Calculated properties

crystal & symmetry & system & functional & remark & result & observed \\
\hline
Rh2PtIn & No. 123 & - & WC & - & average DOS within approximately ±0.4 eV of the Fermi level 0.947 states/eV per atom & - \\
Cd3HgO4 & Pmmm & - & rev-vdW-DF2 & - & average DOS within approximately ±0.4 eV of the Fermi level 0.202 states/eV per atom & - \\
Fe3Ga2 & No. 166 & - & EV93 & - & average DOS within approximately ±0.2 eV of the Fermi level 0.524 states/eV per atom; spin polarization around the Fermi energy -31.17 %; highest spin moment of any atom 2.146 μ_B & - \\
CaMgGa2Al & I-4m2 & (100) surface, 4.2 Å film & HSE06 & doubtful: it includes the strain energy of another functional's geometry & specific surface energy 0.92 J/m^2 & - \\
Pd2NiF8 & C2/m & (100) surface, 8.9 Å film & SOGGA & not the ground state; doubtful & spin polarization around the Fermi energy -3.75 % & - \\
ScRuIn & No. 189 & (10-10) surface plane, film 17.5 angstroms in thickness & PBEsol & - & specific surface energy 1.52 J/m^2 & - \\
1T-SnSe2 & - & Se-site Ge (Ge_{Se}), on 1 of 18 sublattice sites & rVV10 & doubtful: it relaxed to a cell whose proportions differ from the given one's by over 8% & substitutional energy 0.73 eV & - \\
TaPd3 & No. 59 & (100) surface plane, film 11.3 angstroms in thickness & r²SCAN & - & computed band gap 0.00 eV & - \\
Ag3Sb & P63/mmc & - & MACE-MPA-0 (machine-learned potential) & - & formation energy per atom 0.01 eV per atom & Ag3Sb (Pmm2): formation enthalpy -0.5199 kJ/mol (powder, EMF) \\
Ti6PdIn & No. 200 & - & PBEsol & - & average DOS within approximately ±0.4 eV of the Fermi level 1.275 states/eV per atom & - \\
ZnMoN2 & P63/mmc & (11-20) surface, 5.8 Å film & SG4 & - & ionization potential 3.85 eV & - \\
Sc5RhAg4 & P4/mmm & (101) surface, 9.7 Å film & PBEsol & - & WF 3.61 eV & - \\